Simulation summary

## Ga4As3Sb [R3m], -1.6% biaxial strain in the (0001) plane
PET-OMAD-S (machine-learned potential) results
cell volume per atom: 23.5 Å³/atom

## CoHfSi [F4̄3m], at 16 GPa
DFT (PBE) results
cell volume per atom: 14.8 Å³/atom

## Al₂Sc₃N₅ [C2/m], +1.5% biaxial strain in the (100) plane
PET-OMAD-S (machine-learned potential) results
cell volume per atom: 10.3 Å³/atom

## h-Al₂Ti
MEAM (force field) results
cell volume per atom: 16.5 Å³/atom
experimental value: volume 16.09 Å³/atom (diffraction)

## fcc Nb
MACE-MPA-0 (machine-learned potential) results
cell volume per atom: 18.8 Å³/atom
experimental value: Nb (Im-3m): volume 18.56 Å³/atom (diffraction)

## AlInAs₂ [P4/mmm]
WC results
cell volume per atom: 20.6 Å³/atom

## RuSi₂ [Fm3̄m]
DFT (PBE) results
cell volume per atom: 15.3 Å³/atom

## SnGeSi₂O₈ [Imm2], at 5 GPa
SevenNet-0 (machine-learned potential) results
cell volume per atom: 9.3 Å³/atom

## Na₆PBi [P6̄m2], +0.75% biaxial strain in the (0001) plane
PET-OMAD-S (machine-learned potential) results
cell volume per atom: 27.3 Å³/atom

## Mo
DFT (PBE) results
cell volume per atom: 15.8 Å³/atom
experimental value: volume 15.57 Å³/atom (diffraction)

## GaBAs₂ [P4̄m2]
PET-OMAD-S (machine-learned potential) results
cell volume per atom: 17.8 Å³/atom

## In₇NP₆ [Imm2]
GFN1-xTB (tight binding) results
cell volume per atom: 25.2 Å³/atom